At the LDA level, MnSe (P6_3/mmc, hexagonal) shows a volume of 15.1 Å³/atom. Measurements on MnSe (P63mc) find a volume of 24.70 Å³/atom (diffraction).
According to rev-vdW-DF2, GeSc2Te4 (R3m, rhombohedral) has a volume of 28.9 Å³/atom.
According to PBE, NbTaC2 (P-6m2, hexagonal) has a volume of 13.2 Å³/atom.
According to PBEsol, diamond-cubic Ge (Fd-3m) has a volume of 23.2 Å³/atom. Experiment gives it a volume of 22.64 Å³/atom (298 K, diffraction).
At the PBEsol level, TiHfO4 (Pmn2_1, orthorhombic) (+1.5% (001) biaxial strain) shows a volume of 18.6 Å³/atom.
According to PET-OMat-S (machine-learned potential), TaSiCSn (Pmm2, orthorhombic) has a volume of 17.1 Å³/atom.
At the PBE level, BeCl2 (P3_121, trigonal) shows a volume of 21.9 Å³/atom. Measurements on BeCl2 (Ibam) find a volume of 22.58 Å³/atom (diffraction).
At the PBEsol level, Ga5P2As2Sb (Cm, monoclinic) shows a volume of 22.6 Å³/atom.
According to PBEsol, PtAg (P-6m2, hexagonal) has a volume of 15.6 Å³/atom.
At the PBE level, CoPtSi4 (R-3m, rhombohedral) shows a volume of 14.6 Å³/atom.
At the PBEsol level, Ga3InSb4 (Pmm2, orthorhombic) shows a volume of 30.0 Å³/atom.
According to SevenNet-0 (machine-learned potential), Ge3Si3N8 (R-3m, rhombohedral) (+1% (0001) biaxial strain) has a volume of 9.5 Å³/atom.
At the GFN1-xTB (tight binding) level, Pb7SeTe6 (C2/m, monoclinic) shows a volume of 29.4 Å³/atom.
According to Stillinger-Weber (force field), Cd2SSe (Cm, monoclinic) (Cm ordering, 50% unlike pairs) has a volume of 26.2 Å³/atom.
At the SevenNet-l3i5 (machine-learned potential) level, Mg4GeSiO8 (P3m1) (+1.5% biaxial strain in the (10-10) plane) shows a volume of 11.3 Å³/atom.
At the GFN1-xTB (tight binding) level, AlGa3N4 (Pmc2_1, orthorhombic) (+1.5% [100] uniaxial strain) shows a volume of 12.9 Å³/atom.